Calculated properties

Within PBEsol, ordered Ge<sub>1.5</sub>Si<sub>1.5</sub>N<sub>4</sub> (Pm) (biaxially strained by +2% in the (010) plane, cell otherwise fixed) is found to have a calculated smallest valence-to-conduction band gap at the same k-point of 2.809 eV.
Within PBE, Mg<sub>2</sub>ZnO<sub>3</sub> (P-3m1) (-1.2% [0001] uniaxial strain) is found to have a calculated smallest valence-to-conduction band gap at the same k-point of 3.059 eV.
Within HSE06@PBE, GeSi3 (R3m) (-1.5% biaxial strain in the (0001) plane) is found to have a calculated smallest valence-to-conduction band gap at the same k-point of 2.020 eV.
As measured, Si3N4 (cubic spinel, Fd-3m) has a band gap of 4.8 eV (powder, soft X-ray absorption and emission spectroscopy). Within LDA, willemite-II Si<sub>3</sub>N<sub>4</sub> is found to have a calculated smallest valence-to-conduction band gap at the same k-point of 4.102 eV.
Within PBE0@PBE, Ba<sub>2</sub>SbPO<sub>6</sub> (Fm-3m) is found to have a calculated smallest valence-to-conduction band gap at the same k-point of 4.890 eV.
In the lab, GaAlO3 (alloy, R-3c) shows a band gap of 6.45 eV (film, XPS energy-loss onset). GaAlO<sub>3</sub> (Cm) (-0.75% biaxial strain parallel to (001)) was studied in PBE0@PBE, where its calculated smallest valence-to-conduction band gap at the same k-point equals 5.978 eV.
Within PBE0, LuScO<sub>3</sub> (R3m) is found to have a calculated smallest valence-to-conduction band gap at the same k-point of 5.998 eV.
wurtzite Si<sub>0.5</sub>Ge<sub>0.5</sub> was studied in PBE0@PBE, where its calculated smallest valence-to-conduction band gap at the same k-point equals 1.663 eV.
A two-dimensional structure of ordered Mo<sub>0.5</sub>W<sub>0.5</sub>S<sub>2</sub> (under an in-plane biaxial strain of +3%) was studied in LDA, where its calculated smallest valence-to-conduction band gap at the same k-point equals 1.505 eV.
SrSc<sub>2</sub>ZrO<sub>6</sub> (R32) was studied in HSE06, where its calculated smallest valence-to-conduction band gap at the same k-point equals 4.628 eV.
As measured, MgTe (P63mc) has a band gap of 3.49 eV (β, wurtzite, direct). Within PBE+SOC, wurtzite MgTe (P6<sub>3</sub>mc) is found to have a calculated smallest valence-to-conduction band gap at the same k-point of 2.100 eV.
Experimentally, unstrained NaNbO3 (Pbcm) has a smallest direct gap of 4.45 eV (295 K, spectroscopic ellipsometry). NaNbO<sub>3</sub> (Pna2<sub>1</sub>) (+3% biaxial strain parallel to (001)) was studied in LDA (remark: doubtful), where its calculated smallest valence-to-conduction band gap at the same k-point equals 2.546 eV.